Benchmark for CaBiO(CO3)F (Pcca)

Volume
- calculated, DFT (r2SCAN): 12.18 Å³/atom
- lab: 12.21 Å³/atom (diffraction)